First-principles data

Q: What does PET-OMat-S (machine-learned potential) give for orthorhombic ScCoIr2B2 (Cccm)?
A: The mean atomic volume is 12.2 Å3/atom.

Task: estimate the DFT (PBEsol) result for Pb2Sn2Se2TeS (Cm) (-0.8% uniaxial strain along [010]).
Answer: mean atomic volume 27.7 Å3/atom

Q: What does r2SCAN+D3(BJ) give for ZnAl2O4 spinel (Fd-3m) (-0.75% uniaxial strain along [111])?
A: The mean atomic volume is 9.3 Å3/atom.
Measurements on unstrained ZnAl2O4 (Fd-3m) find a volume of 9.46 Å³/atom (diffraction).

Q: What does r2SCAN meta-GGA give for tetragonal Nb4CuAl (I422)?
A: The mean atomic volume is 16.7 Å3/atom.

Task: estimate the LAK result for Rb2CaMgAs2 (P-4m2).
Answer: mean atomic volume 32.0 Å3/atom

Q: What does HSE06 hybrid DFT give for orthorhombic MnIrPtAu (Pmmm)?
A: The mean atomic volume is 15.3 Å3/atom.

Q: What does r2SCAN meta-GGA give for monoclinic ordered Al0.6Ga0.4Sb0.4As0.6 (Cm)?
A: The mean atomic volume is 25.2 Å3/atom.

Task: estimate the HSE06+D3 result for As2SSe2 (R-3m).
Answer: mean atomic volume 21.9 Å3/atom

Task: estimate the HSE06 hybrid DFT result for In2PAs (P3m1).
Answer: mean atomic volume 27.1 Å3/atom

Task: estimate the GFN1-xTB (tight binding) result for orthorhombic ordered Ga0.75Al0.25P0.25As0.75 (Pmm2).
Answer: mean atomic volume 23.1 Å3/atom

Q: What does HSE06 hybrid DFT give for cubic HfCu4Zn (F-43m)?
A: The mean atomic volume is 13.8 Å3/atom.

Task: estimate the PET-OMat-S (machine-learned potential) result for rhombohedral PbSn (R-3m) (uniaxial [1-100] strain of -1%).
Answer: mean atomic volume 40.1 Å3/atom

Q: What does DFT-LDA give for tetragonal ordered In0.25Ga0.25Al0.5N (P-42m) (at 10 GPa)?
A: The mean atomic volume is 11.0 Å3/atom.

Q: What does PET-OMat-S (machine-learned potential) give for V6Mn4CoPd (I4/mmm)?
A: The mean atomic volume is 12.4 Å3/atom.

Q: What does HSE06 hybrid DFT give for InGa4PAs4 (R3m) (+1.5% biaxial strain in the (0001) plane)?
A: The mean atomic volume is 24.0 Å3/atom.

Q: What does r2SCAN meta-GGA give for trigonal GaIn2As2Sb (P3m1)?
A: The mean atomic volume is 28.8 Å3/atom.